Computed values

| crystal | symmetry | theory | volume [Å³ per atom] | experimental value |
|---|---|---|---|---|
| ZrSnF6 | P2/c, no. 13 | r²SCAN | 14.0 | volume 13.83 Å³/atom (295 K, diffraction) |
| Sc2Zr | C2/m, no. 12 | r²SCAN | 24.2 | - |
| BaAg2MnV2O8 | P-3, no. 147 | HSE06+D3 | 13.6 | volume 13.95 Å³/atom (diffraction) |
| Y4BiTe3 | R-3m, no. 166 | r2SCAN+rVV10 | 29.5 | - |
| Cs2GeO2Se | P-1, no. 2 | r2SCAN+rVV10 | 26.8 | - |
| InTa2Se2S2 | Imm2 | r²SCAN | 23.1 | - |
| Ag6TcF12 | R-3 | r²SCAN | 15.0 | - |
| InAl3P4 | P-43m, no. 215 | r2SCANh | 21.6 | - |
| KAgCO3 | Ibca | r2SCAN+rVV10 | 13.9 | volume 14.58 Å³/atom (293 K, diffraction) |
| Zr5CuSn3 | P63/mcm | r²SCAN | 21.1 | - |
| LiAlMo2O8 (lithium aluminum molybdate) | P-1, no. 2 | r2SCAN+rVV10 | 12.2 | volume 12.83 Å³/atom (diffraction) |
| BiRuO5 | P1, no. 1 | r2SCAN+rVV10 | 15.8 | - |
| Pd8Sn2As | P4/mmm | LDA | 15.4 | - |
| Tc4Al3 | I4/mmm, no. 139 | r²SCAN | 13.9 | - |
| BaV8O21 | P-1, no. 2 | r2SCAN+U | 13.3 | - |
| Bi4Sb3Te | Pm, no. 6 | r2SCAN+rVV10 | 32.5 | - |